First-principles data

Calculations on Hf4ZrS6Se4 (P3m1) (at 1 GPa) with HLE16 yield an electron band mass of 0.74 mₑ. With PBEsol, we obtain for CuPt4Ni3 (P4/mmm) a volume per atom of 13.0 A^3/atom. With r2SCAN+D3(BJ), we obtain for C6H8N2O2 (P21/c) (under 4 GPa pressure) a hole eff. mass (directional harmonic avg.) of 1.968 mₑ. With rSCAN, we obtain for Ru2RhNi2Ga5 (R-3m) (+0.5% uniaxial strain along [0001]) a D(E) averaged from about 0.2 eV below to about 0.2 eV above E_F of 0.390 states/eV per atom. With GW (G₀W₀@r2SCAN), we obtain for Ag2HgGeS2Se2 (Fmm2) a calculated bandgap energy of 0.69 eV. Calculations on SC16 GaAs (-1% [110] uniaxial strain) with MACE-MPA-0 (machine-learned potential) yield a volume per atom of 22.0 A^3/atom. Experimentally, unstrained GaAs (F-43m) has a volume of 22.59 Å³/atom (diffraction). With r2SCAN, we obtain for Ga2InZn3Co8Ti2 (I4/mmm) (at the lattice parameters of Ti2Rh8Zn3InGa2) a ⟨d_NN⟩ of 2.590 Å and a ⟨d⟩ from the Co site to its 14 NNs of 2.808 Å. Calculations on C10H12Cl2AgN4O2 (P-1) (at 6 GPa) with rVV10 yield a volume per atom of 8.6 A^3/atom. Calculations on Cd5NiO6 (P31m) with PBEsol yield a D(E) averaged from about 0.4 eV below to about 0.4 eV above E_F of 0.255 states/eV per atom, a spin polarisation near the Fermi level of -83.44 % and a largest on-site spin moment of 1.536 μ_B. Calculations on ScBr2I (P63/mmc) with M11-L yield a D(E) averaged from about 0.2 eV below to about 0.2 eV above E_F of 1.002 states/eV per atom. Calculations on AgBaTeF (P4/nmm) with SevenNet-l3i5 (machine-learned potential) yield a volume per atom of 25.8 A^3/atom. Calculations on Co3Fe5B8 (Cm) with OFR2 (remark: doubtful: it includes the strain energy of another functional's geometry) yield a formation enthalpy of -0.35 eV per atom. With TASK, we obtain for TiAl3-type Pd3In (I4/mmm) (+3% uniaxial strain along [100], other dimensions held) a calculated bandgap energy of 0.00 eV. With r2SCAN, we obtain for In4N2AsSb (Pmm2) a D(E) averaged from about 0.2 eV below to about 0.2 eV above E_F of 0.146 states/eV per atom. With WC, we obtain for Ni2PtMnW2 (P4mm) (remark: not the ground state) a D(E) averaged from about 0.2 eV below to about 0.2 eV above E_F of 0.935 states/eV per atom, a spin polarisation near the Fermi level of -1.25 % and a largest on-site spin moment of 2.871 μ_B. With LDA, we obtain for SrCsH3 (Pm-3m) (+2% [001] uniaxial strain) a volume per atom of 21.4 A^3/atom.